Calculated properties

According to HSE06, LaLiBi2 (P4/nmm) has a calculated band gap of 0.00 eV.
At the r2SCAN level, In5AuSc (P4/mmm) shows an energy of formation of -0.28 eV/atom.
According to WC, AlNi2Ti (P6_3/mmc) has a volume of 13.0 Å³/atom.
At the PET-MAD-S 1.6 (machine-learned potential) level, perite (BiPbO2Cl) shows a volume of 19.8 Å³/atom. As measured, it has a volume of 19.49 Å³/atom (diffraction).
According to PET-MAD-S 1.6 (machine-learned potential), Au2ThCs2Se4 (C2/m) has a shear modulus (Hill average) of 10.09 GPa, a Young's modulus (Hill average) of 26.05 GPa, a Poisson's ratio (Hill average) of 0.291, a longitudinal speed of sound in a polycrystal of 2.265 km/s, a transverse speed of sound in a polycrystal of 1.230 km/s and an elastic Debye temperature of 126.8 K.
According to LDA+SOC, GaNi2Ta (Fm-3m) (in the HfNi2Ga lattice) has a density of states within about 0.2 eV of the Fermi level of 0.594 states/eV per atom, a mean Fermi velocity of 3.475 10⁵ m/s and a largest spin moment on one atom of 0.000 μB.
According to HSE06, CaCO3 (Ama2) has a density of 2.644 g/cm³, a mean distance to the nearest neighbour of 1.498 Å, a lattice constant a of 8.477 Å, a lattice constant b of 6.499 Å, a lattice constant c of 4.563 Å and a mean distance from the Ca site to its 6 nearest neighbours of 2.393 Å. Experimentally, it has a = 8.472, b = 7.157, c = 4.127 Å (293 K, diffraction, on the paper's own axes). Experimentally, CaCO3 (phase not stated) has a density of 2700 kg/m³ (biological mineral).
At the mBEEF level, CoMo (Pmma) shows a volume of 12.4 Å³/atom.